Calculations on NiB2 (P63/mmc) with PET-MAD-S 1.6 (machine-learned potential) yield a volume of 8.0 Å³ per atom.

Calculations on ZnGa2S2Te2 (P1) with DFT (LDA) yield a volume of 24.3 Å³ per atom.

With AM05, we obtain for Cd4 S1 Te5 Zn2 (P3m1) a volume of 31.0 Å³ per atom.

With MACE-MPA-0+D3(BJ) (machine-learned potential), we obtain for ordered In0.5Al0.25Ga0.25P0.75As0.25 (Cm) a volume of 23.6 Å³ per atom.

With optB88-vdW, we obtain for Hf3 S5 Se1 (R3) a volume of 22.5 Å³ per atom.

Calculations on C54 RuAl2 (ε_[010] = -0.75%, uniaxial) with mBEEF yield a volume of 13.5 Å³ per atom.

With DFT-PBEsol, we obtain for ordered Cs0.5Rb0.5SrAs (P4mm) a volume of 39.3 Å³ per atom.

With PET-OMAD-S (machine-learned potential), we obtain for CuAu-ordered In0.5Ga0.5Sb a volume of 31.5 Å³ per atom.

Calculations on zinc-blende Sn0.5Ge0.5 (external pressure of 2 GPa) with DFT (r2SCAN) yield a volume of 27.8 Å³ per atom.

With optPBE-vdW, we obtain for Pb1 Sb4 Sn1 Zn2 (I-4) (external pressure of 6 GPa) a volume of 30.1 Å³ per atom.

With OFR2, we obtain for Ag1 Ni1 P1 (P4/nmm) a volume of 14.1 Å³ per atom.

Calculations on La1 Nb1 O4 (I4_1/a) (ε_[001] = -3%, uniaxial) with r²SCAN+SOC yield a volume of 13.9 Å³ per atom. As measured, unstrained La1 Nb1 O4 (C2/c) has a volume of 13.85 Å³/atom (diffraction).

Calculations on Bi1 Mn2 Se1 (C2/m) with SevenNet-l3i5 (machine-learned potential) yield a volume of 21.3 Å³ per atom.

Calculations on N4 Nb1 Ta2 Zr1 (Pmm2) with optB88-vdW yield a volume of 11.1 Å³ per atom.

With mBEEF, we obtain for Ag1 Au2 In2 (P-3m1) a volume of 20.9 Å³ per atom.

Calculations on Al1 In6 N6 Sb1 (R3m) with DFT-PBEsol yield a volume of 16.7 Å³ per atom.

Calculations on Ti1 V1 (Pm-3m) with DFT-PBEsol (remark: not the ground state; doubtful) yield a volume of 14.6 Å³ per atom.

With PET-MAD-S 1.6 (machine-learned potential), we obtain for Al (Fm-3m) a volume of 15.9 Å³ per atom. In experiments on it, the volume is 16.41 Å³/atom (diffraction).

With optB88-vdW, we obtain for ordered Cd0.5Hg0.5S (Pmc2_1) a volume of 26.7 Å³ per atom.

Calculations on In1 S2 Sc1 (P6_3/mmc) (-1.5% biaxial strain parallel to (0001)) with DFT (r2SCAN) yield a volume of 22.0 Å³ per atom.

With DFT (r2SCAN), we obtain for Ga1 Mn1 Ni1 (I4mm) (remark: doubtful) a volume of 13.0 Å³ per atom.

Calculations on Mg6TiO8 (Fm-3m) (-0.75% uniaxial strain along [001]) with SevenNet-0 (machine-learned potential) yield a volume of 10.3 Å³ per atom.

Calculations on ReMo3Se8 (P-6m2) with rVV10 yield a volume of 21.3 Å³ per atom.

Calculations on FrKAg2Te2 (P-3m1) with PET-MAD-S 1.6 (machine-learned potential) yield a volume of 35.6 Å³ per atom.